Calculated properties

Within r²SCAN+rVV10+SOC, PbBi2Po4 [R-3m] (remark: doubtful: it includes the strain energy of another functional's geometry) is found to have a ΔHf of -0.1 eV per atom.
Within HSE06, the (010) surface of MgInBr3 [Pnma] (5.9 Å film) is found to have a calculated energy gap of 4.2 eV.
A sheet of Ge6SnSe8 was studied in GAM, where its electron affinity χ equals 4.5 eV.
Cd_{Ta} in M-YTaO4 [C2/c] (1 out of 4) was studied in HSE06, where its calculated maximum gap around the Fermi energy equals 3.379 eV, its calculated gap between the highest occupied and lowest unoccupied levels equals 0.489 eV, its net spin magnetisation per cell equals 3 μ_B and its max. atomic spin moment ms equals 0.795 μ_B. In the lab, undoped YTaO4 (C2/c) shows a band gap of 5.0 eV (transmittance).
Within MACE-MPA-0 (machine-learned potential), AgCu2AsSe2S2 [Fmm2] is found to have an atomic volume of 22 A^3/atom.
Mg6Ir2Ag [P-3m1] was studied in r²SCAN+SOC, where its DOS near EF (about ±0.4 eV) equals 0.373 states/eV per atom.
Within MACE-MPA-0 (machine-learned potential), MgPt4Ni3Pd [Fmm2] is found to have an atomic volume of 14 A^3/atom.
Ti4Mn3Ir [Pmmm] was studied in PBEsol, where its ΔHf equals -0.5 eV per atom.
Within HSE06, Sn2GeSi2 [C2/m] (remark: doubtful: it includes the strain energy of another functional's geometry) is found to have a ΔHf of 0.1 eV per atom.
CaCoPdGe2 [I-4m2] was studied in PBEsol, where its incompressibility equals 98 GPa.
Sn2BiSbSe6 [R3] was studied in optB88-vdW, where its atomic volume equals 30 A^3/atom.
Within HSE06, Zr_{Y} in Y2RuFe3 [P63/mmc] (Zr doping level: 25%) is found to have a DOS near EF (about ±0.4 eV) of 0.439 states/eV per atom, a spin polarization ratio near the Fermi energy of -22.88 %, a net spin magnetisation per cell of 13.91 μ_B and a max. atomic spin moment ms of 2.986 μ_B.
the CuClI(100) surface [P-1] (12.0 Å thin film) was studied in PBEsol, where its DOS near EF (about ±0.2 eV) equals 0.955 states/eV per atom.
Within PET-OMat-S (machine-learned potential), Nb5Pd2 [I4/mmm] is found to have a GH of 30.24 GPa, a Hill Young's modulus EH of 85.72 GPa, an elastic modulus C11 of 224.6 GPa, an elastic modulus C12 of 165.8 GPa, an elastic modulus C13 of 134.8 GPa and an elastic modulus C33 of 241.1 GPa.
the Pb4SnSeTe4(11-20) surface [R-3m] (6.7 Å thin film) was studied in LDA (remark: doubtful: it includes the strain energy of another functional's geometry), where its surface energy γ equals 0.6 J/m2.
Li_{Zn} in Ir3CuZn4 [I4/mmm] (Li doping level: 6.25%) was studied in PBEsol, where its DOS near EF (about ±0.4 eV) equals 0.459 states/eV per atom.
Sb_{Se} (site 8 of 8) in In5Ga3Se8 [Pm] (1 out of 16) was studied in SOGGA11 (remark: doubtful: it includes the strain energy of another functional's geometry), where its substitution energy equals 2.3 eV.
Within HSE06, In_{Sn} in Pd9Ag2Sn [P4/mmm] (1 out of 4) is found to have a substitution energy of 0.2 eV.
Cd_{Al} (7-fold site) in LaAl3Ge2 [P63/mmc] (1 out of 18) was studied in PBEsol, where its substitution energy equals 0.4 eV.
Within PBEsol, ZnSc2SnN4 [Pm] is found to have an average distance d_avg from Sc to the 4 nearest atoms of 2.085 angstrom.
the Bi2O2Se(001) surface [C2/c] (11.5 Å thin film) was studied in HISS, where its ionization potential equals 6.9 eV. In experiments on Bi2O2Se (I4/mmm), the ionisation energy is 5.1 eV (n-type, valence band level).
Within MACE-MPA-0 (machine-learned potential), LiNbO2 [R3m] is found to have a ΔHf of -2.4 eV per atom.
the LaAgO(100) surface [P4/nmm] (6.0 Å thin film) was studied in HISS+SOC, where its ionization potential equals 2.2 eV.
MnFeCu2Te4 [P-42m] was studied in r2SCAN (remark: not the ground state), where its magnetization M equals 0.9 μ_B/atom.